Computed values

[DFT (r2SCAN)] double perovskite Ca2AlTaO6, substitutional fluorine on the oxygen site (F_O) (site 1 of 3), 1/24 substitution: theoretical widest gap near the Fermi level = 4.142 eV, theoretical gap between filled and empty levels = 0.495 eV
[r2SCAN+SOC] Y2ZnAl [Fm-3m], neutral Zn-on-Al antisite, 32-atom cell, from the pure elements: formation energy = 0.2 eV
[DFT (PBEsol)] Sc4C2SbP [P-6m2], neutral Sb-on-P antisite, 32-atom cell: density of states within about 0.4 eV of the Fermi level = 0.284 states/eV per atom
[rigid-ion Morse (force field)] CaTiO3 [R-3]: volume = 12 Å³ per atom [measured: CaTiO3 (Pnma): volume 11.18 Å³/atom (298 K, diffraction)]